First-principles data

PBEsol+SOC run on L12 Ni3Co (Pm-3m) finished: DOS within ~0.4 eV of EF = 1.416 states/eV per atom, maximum spin magnetic moment on a single atom = 1.684 μ_B, maximum absolute site-resolved orbital moment m_orb = 0.100 μ_B; vs measured: Ni3Co (alloy, Fm-3m): ordered moment = 1.9 μB (for Co, neutron diffuse scattering)
GW (G0W0@HSE06) run on ZnHgC4N4Se3S (P1) finished: calculated Eg = 4.55 eV